* CoTa2O6 (space group Fddd, orthorhombic): r2SCAN+U calculated least direct gap 2.92 eV; vs measured: CoTa2O6 (P42/mnm): optical gap 3.22 eV (taking the gap as direct, at an unstated temperature, by diffuse reflectance, on a powder)
* YCoB4 (space group Cmmm, orthorhombic): r2SCAN density 5.58 g/cm³
* Ni2PdI6 (space group P-31m, trigonal): r2SCAN+rVV10 magnetic moment 0.0 μB per atom
* LaHf2Zn9 (space group R-3m): r2SCAN density 8.91 g/cm³, energy above competing phases 10 meV/atom, cohesive energy 2.80 eV/atom, states at Fermi level 0.48 per eV per atom